Simulation summary

crystal  symmetry  case  method  volume [Å³/atom]  measured
HfNbMo2N4  P-3m1, No. 164  -  MACE-MPA-0 (machine-learned potential)  10.7  -
In5NSb4  R3m, No. 160  -  DFT (r2SCAN)  31.2  -
Ba2PdO2F2  I4/mmm, No. 139  -  SevenNet-l3i5 (machine-learned potential)  18.1  volume = 17.19 Å³/atom (diffraction)
RhNi3  Pmmn, No. 59  -  DFT (r2SCAN)  11.5  -
Sr2SiPtO6  I4/m, No. 87  -  WC  11.2  -
CdZrCu4  F-43m  -  BLYP  15.2  -
C10H6As4O4  Fmmm, No. 69  +2.4% (001) biaxial strain  rVV10  15.5  -
RuPtP  F-43m  -1% biaxial strain in the (110) plane  DFT (r2SCAN)  14.3  -
orthorhombic perovskite SrRuO3  -  -  DFT (r2SCAN)  12.1  volume = 12.08 Å³/atom (diffraction)
Fe3Cu2  P-3m1, No. 164  -  EAM (force field)  14.0  -
RuCo2CuRh2Al6  Pmm2, No. 25  -  hybrid DFT (HSE06)  12.5  -
ordered AlP0.5As0.5  P-3m1, No. 164  -  DFT (r2SCAN)  17.0  -
ordered Sr0.5Ca0.5S2  P4/nbm, No. 125  -  hybrid DFT (HSE06)  22.4  -
LuBiO4  P21/c  -  hybrid DFT (HSE06)  13.1  -
Nb2Co3Cu  R-3m, No. 166  +1% (10-10) biaxial strain  DFT-PBEsol  12.6  -
Cs2TeO2F4  I4/mmm, No. 139  under an applied pressure of 1 GPa  SevenNet-0 (machine-learned potential)  21.7  -